Computed values

BEEF-vdW on rescaled rev-vdW-DF2 geometries gives phosphorus incorporated at one Al lattice site 4.0 Å beneath the Al3Ti(110) surface (Al-terminated) (remark: the same calculation in rev-vdW-DF2 missed its lab check on pure metals) a P-on-Al defect formation energy E_f (chemical potentials: gas-phase PH3 − 3/2 H2 for P, elemental solid for Al) of -0.76 eV.

r2SCAN ΔSCF on r2SCAN+rVV10 geometries gives an S atom (in SH, which has no bond to the surface; bonded to H; accepting 5 H bonds from N) of reacted H2S (split into SH (with no bond to the surface) and H (on N)) on AlN(10-10) slab with each top Al terminated by a single NH2 and each top N by a single H (surface coverage 1.08 nm⁻²) (remark: its lab check passed, but had no case like this; other products may be lower) a S 2p3/2 core-electron binding energy (CEBE) from the adsorbate-free substrate's vacuum level on a scale anchored to one measured line of 164.78 eV.

r2SCAN ΔSCF on r2SCAN+rVV10 geometries predicts that a Cl atom (in ClMoO2; bonded to Mo) of the adsorbed product of the step Si-H* + MoO2Cl2 → Si-MoO2Cl* + HCl on dimerized Si(100) (2×1) with a monolayer of H, one on each dimer atom (surface coverage 0.85 nm⁻²) (remark: not checked against measurements; the product may have lower forms; less sure, as electrons probably drifted into a level that the hole pulls down) has a Cl 2p3/2 binding energy shift relative to Cl bonded to Mo in gas-phase MoO2Cl2 of -2.55 eV and a final-state component ΔE_final of the Cl 2p3/2 shift from Cl bonded to Mo in MoO2Cl2 gas of -1.93 eV.

RPBE//rev-vdW-DF2 gives Ta(CH3)Cl4* + H* → TaCl4* + CH4* on Al-terminated Al3Ta(110) (remark: this method puts whole depositions too far uphill; the program warned about an electronic state) an energy change of the surface reaction, each species adsorbed on its own of -1.55 eV.

rev-vdW-DF2//PBE0-D3(BJ) predicts that the gas-phase reaction Al(CH3CH(CH2)CH3)2Cp → AlCp + CH3CH(CH3)CH2CH2CH(CH3)CH3 (remark: not checked against measurements) has a reaction enthalpy at 298 K of 18.0 kJ/mol.

HSE06 predicts that a substitutional aluminum impurity at the silicon site in low quartz (silicon dioxide) (M_tot = 1 μ_B at q = 0, M_tot = 0 μ_B at q = -1) (remark: such values missed their lab check) has a lattice relaxation energy in charge state 0, starting from the relaxed structure of charge state -1 of 0.75 eV, a Huang–Rhys factor in charge state 0, starting from the geometry of charge state -1 of 15, a ħω_eff, charge state q = 0, along the 0/-1 configuration coordinate of 33 meV, a lattice relaxation energy in charge state -1, starting from the relaxed structure of charge state 0 of 1.32 eV, a Huang–Rhys factor in charge state -1, starting from the geometry of charge state 0 of 24 and a ħω_eff, charge state q = -1, along the 0/-1 configuration coordinate of 46 meV.

rev-vdW-DF2//r2SCAN+rVV10 gives F/NiAl(110) with 1.1 F atoms nm⁻² adsorbed on the originally clean surface (0.92 nm^2 surface supercell) (remark: r2SCAN+rVV10 missed its lab check on level shifts) an E_vac − EF of 5.37 eV and a shift in work function (ΔΦ) caused by the surface modification of 0.48 eV.

r2SCAN on r2SCAN+rVV10 geometries gives the reaction Hf-O + HCl → Hf-Cl + H-O of one molecule with one Hf-O bond in HfSiO4 (amorphous) (scissile bond of 1.95 Å chosen to give a low-energy product, attacked Hf center 6-fold coordinated by O, departing O 2-fold by Hf with a bond angle of 107°) (remark: the same calculation in r2SCAN+rVV10 missed its lab check on reaction energies; a learned potential made the glass; other bonds change too; the search is unsure in glasses with a metal; the molecule splits at another bond first; the attacked bond doesn't fully break) a reaction energy ΔE referenced to the isolated molecule and the bare glass, negative if favorable of -1.11 eV.

r2SCAN+rVV10 on rescaled rev-vdW-DF2 geometries gives a single N_Mo defect on a site 0.7 Å under the stepped (321) surface of Mo (optimized geometry has N off its nominal site) (remark: the same calculation in rev-vdW-DF2 missed its lab check on pure metals; metastable, as the impurity lies lower away from the site) a N-on-Mo defect formation energy E_f (chemical potentials: gas-phase NH3 − 3/2 H2 for N, elemental solid for Mo) of 0.60 eV and a segregation energy ΔE_seg referenced to a like site 4.0 Å beneath the surface (negative values favour this site) of -2.01 eV.

LDA predicts that perovskite SrTiO3 with 1 La for Sr and 1 Al for Ti in 4 formula units (lowest arrangement found, (110) film at -2% biaxial strain, space group Pm, pseudocubic axes a ≤ b, single domain at 0 K and fixed strain) (remark: the same calculation in r2SCAN+rVV10 missed its lab check; for one orientation of the dopants; the cell is polar, so this may be a frozen ferroelectric's response; omits the quantum motion that keeps real SrTiO3 non-polar) has a minimum principal static relative permittivity of 39.3, a second-largest eigenvalue of the total (electronic + ionic) dielectric tensor of 61.5 and a static dielectric constant εs (largest principal component) of 77.2.

HSE06 on r2SCAN geometries gives an O atom (bonded to 1 In and 3 Zn at 1.94 to 2.13 Å) in a-InGaZnO (In:Ga:Zn = 3:1:2) (pristine structure from quench run 4) (remark: such values missed their lab check; a learned potential made the glass) a C_Q(¹⁷O) of -1.87 MHz.

r2SCAN gives C49-titanium disilicide a lattice parameter a of 3.527 Å, a lattice constant b of 13.5142 Å and a lattice constant c of 3.565 Å. Experiment gives TiSi2 (Cmcm) a = 3.55, b = 13.49, c = 3.55 Å (film, X-ray diffraction, on the paper's own axes).

r2SCAN gives polar orthorhombic (Pca21) Hf0.5Zr0.5O2 with Mg on 6.25% of the cation sites and compensating vacancies on 3.12% of the O sites ((001) film at +2% biaxial strain, one quasi-random Hf15Zr15Mg2O62 cell, single domain, axis 1 the long one and 3 along the polarization as counted from fluorite) (remark: not checked against measurements) an elastic stiffness C11 of 230 GPa, an elastic stiffness C22 of 345 GPa, an elastic stiffness C33 of 358 GPa, an elastic stiffness C23 of 109 GPa, an elastic stiffness C13 of 68 GPa and an elastic stiffness C12 of 66 GPa.

ωB97M-V//ωB97X-D3(BJ) predicts that the pre-reaction complex of the gas-phase ligand exchange MoF6 + AlH(CH3)2 → MoHF5 + Al(CH3)2F (spin multiplicity 1) (remark: not checked against measurements) has a H − H(separated reactants) at 298 K of -18.3 kJ/mol.

HISS predicts that a vacancy of Si in Si2N2O in Cmc21 (net spin 0 μB at charge -2 and 1 μB at charge -3, in a metastable form at charge -3) has a total mass-weighted distortion ΔQ (-2/-3) of 4.40 amu^½ Å and a largest atomic displacement between the -2 and -3 charge states of 0.87 Å.

HSE06 predicts that a substitutional oxygen impurity at the nitrogen site neighboring an interstitial hydrogen atom in c-boron nitride (energetically preferred configuration in each charge state) (remark: the pair may not be bound; not checked against measurements) has a thermodynamic transition level ε(+2/0) relative to the valence band maximum at a hydrostatic volumetric strain of -1.5% of 2.456 eV, a thermodynamic transition level ε(+2/0) relative to the valence band maximum at a hydrostatic volumetric strain of +1.5% of 2.474 eV, a thermodynamic transition level +2/0 above the valence band edge for -2% biaxial strain on (001), in the most stable defect orientation of 2.378 eV, a thermodynamic transition level +2/0 above the valence band edge for +2% biaxial strain on (001), in the most stable defect orientation of 2.326 eV, a Fermi level above EV at which the stable charge state changes between +2 and 0, for the lowest-energy defect orientation at -1% strain under uniaxial stress along [110] of 2.421 eV and a Fermi level above EV at which the stable charge state changes between +2 and 0, for the lowest-energy defect orientation at +1% strain under uniaxial stress along [110] of 2.446 eV.

HSE06 on r2SCAN geometries gives an O atom (bonded to 3 In and 1 Zn; 2.57 Å from the defect) at an O vacancy holding one H (charge +1; as H on metal; the missing O was bonded to 3 In and 1 Zn; nearest metals Zn at 1.9 Å, In at 2.1 Å, In at 2.2 Å, In at 2.4 Å and In at 3.6 Å) in a-InGaZnO (In:Ga:Zn = 4:1:1) (remark: such values missed their lab check; a learned potential made the glass) a C_Q(¹⁷O) of 4.66 MHz.

rev-vdW-DF2 gives Ru(acac)3 adsorbed on Ru/Si-terminated CsCl-type RuSi(110) (acac: acetylacetonate) (remark: this method missed its lab check on binding energies) a free energy of adsorption with harmonic vibrational contributions at 200 °C and 10 Pa of 0.61 eV, a free energy of adsorption with harmonic vibrational contributions at 300 °C and 10 Pa of 1.00 eV and a free energy of adsorption with harmonic vibrational contributions at 400 °C and 10 Pa of 1.39 eV.

RPBE predicts that the asymmetric 71° grain boundary (0 0 1)/(-2 0 1) in δ-Ni2Si (remark: not checked against measurements) has a grain boundary formation energy of 0.34 J m-2.

LAK on r2SCAN geometries gives an In atom (with a share of the trapped electrons; neighbours O at 2.07, 2.09 and 2.20 Å; nearest metal In at 2.71 Å; 3.1 Å from the defect) at an O vacancy holding one H (charge -1; as H on metal; the missing O was bonded to 3 In and 1 Ga; nearest metals In at 2.0 Å, Ga at 2.1 Å, In at 2.5 Å, In at 3.3 Å and In at 3.6 Å) in amorphous In-Ga-O with In:Ga = 3:1 (remark: such values missed their lab check, which had only other elements; a learned potential made the glass; it may ionize in a larger cell; metals trap two of the electrons, and in HSE06 such forms are almost never as stable as charge +1; includes a lasting rearrangement of the glass) an indium-115 quadrupolar coupling C_Q of 287 MHz and an electric field gradient asymmetry parameter of 0.33.

RPBE//rev-vdW-DF2 gives CH3CO* dissociation to CH2CO* + H* on Si-terminated IrSi(011) (cell axes ordered b < a < c) an Ea from the adsorbed reactant of 1.28 eV.

ωB97X-D3(BJ) predicts that Cu(dmap)2 + H → Cu(CH3N(CH3)CHCH(CH3)O)(dmap) + H2 (abstraction, gas phase) (dmap: 1-dimethylamino-2-propoxide) has a ΔS_rxn at 298 K and 1 bar of 29.6 J/(mol K) and a vibrational zero-point term in ΔrH of -9.0 kJ/mol.

transition-state theory on rev-vdW-DF2//r2SCAN+rVV10 predicts that the reaction H2(g) → H* + H* (dissociative adsorption; H goes to the N rest atom and H to the Ga adatom) at an adatom and the nearest rest atom (bare Ga and bare N) on 2×2 Ga adatom structure of clean GaN(000-1) (periodic surface cell, 1.05 nm²) (remark: r2SCAN+rVV10 missed its lab check on barriers) has a log10 r (r in s⁻¹ per free site), from the gas phase at 1 Torr and 700 °C of 2.5, a log10 r (r in s⁻¹ per free site), from the gas phase at 1 Torr and 900 °C of 2.7 and a log10 r (r in s⁻¹ per free site), from the gas phase at 1 Torr and 1100 °C of 2.9.

PBE0-D3(BJ) predicts that the gas-phase reaction Hf(NEt2)4 → Hf(NHEt)(NEt2)3 + C2H4 (remark: not checked against measurements) has a ΔH‡_298K for a single step of 258.3 kJ/mol and an entropy of activation at 298 K and 1 bar (one step) of -15 J/(mol K).

HSE06 predicts that an O vacancy in amorphous InGaZnO4 (168-atom sample no. 4, Fermi level at the conduction band minimum, against ½O2) (remark: a learned potential made the glass; not checked against measurements) has an E_form (q = +2, most stable site) of 2.27 eV and an E_form (q = 0, most stable site) of 2.74 eV.

r2SCAN gives a vacancy on the oxygen sublattice neighboring an interstitial hydrogen atom in alpha-aluminium oxide (charge +1, atom: O with 4 Al at 1.87 to 1.96 Å, 2.5 Å from the defect) (remark: the H fills the vacancy) a net Bader charge on O in the ground state of -1.68 e and a Bader charge difference Δq of O (defective minus pristine crystal) of -0.01 e.

r2SCAN-D4//ωB97X-D3(BJ) gives the gas-phase dissociative ionization e⁻ + YCp3 → YCp2 + Cp⁺ + 2 e⁻ (remark: not checked against measurements) a 0 K thermochemical threshold energy of 12.08 eV.

PBEsol gives polar orthorhombic (Pca21) ZrO2 with La on 12.5% of the cation sites and compensating vacancies on 3.12% of the O sites, with the dopants filling adjacent cation planes in turn, normal to the polar phase's b axis (stress-free, Zr28La4O62 cell, single domain, axis 1 the long one and 3 along the polarization as counted from fluorite) (remark: not checked against measurements; linear only in small strains) an elastic stiffness C11 of 294 GPa, an elastic stiffness C22 of 336 GPa, an elastic stiffness C33 of 340 GPa, an elastic stiffness C23 of 125 GPa, an elastic stiffness C13 of 105 GPa and an elastic stiffness C12 of 127 GPa.

CCSD(T)//ωB97X-D3(BJ) predicts that the gas-phase dissociative electron attachment e⁻ + Bi(OH) → Bi⁻ + OH (remark: not checked against measurements) has a 0 K thermochemical threshold energy of 1.64 eV.

r2SCAN-D4//PBE0-D3(BJ) gives the gas-phase reaction BiH2I → BiH2 + I (remark: not checked against measurements) a BDE_298 of 193.9 kJ/mol.

LAK predicts that Y2BiO2 in I4/mmm, #139 (relaxed using the r2SCAN functional) has a resistivity–mean free path product for transport along a, constant-λ approximation of 17.5 ×10⁻¹⁶ Ω m², a ρλ along the c axis at constant λ of 8180 ×10⁻¹⁶ Ω m² and a constant-mean-free-path ρλ (harmonic mean over the three principal axes) of 26.2 ×10⁻¹⁶ Ω m².

r2SCAN on HSE06 geometries gives a substitutional arsenic impurity at the oxygen site in wurtzite zinc(II) oxide (charge +1, spin 1, about C1 symmetry, nucleus: Zn with 3 O at 1.92 Å and 1 As at 2.47 Å, 2.47 Å from the atom with the most spin) (remark: the isotropic part lacks core polarization) an isotropic hyperfine coupling constant of ⁶⁷Zn of -7.77 MHz and a b(⁶⁷Zn) (hyperfine convention A∥ = a + 2b) of 5.46 MHz.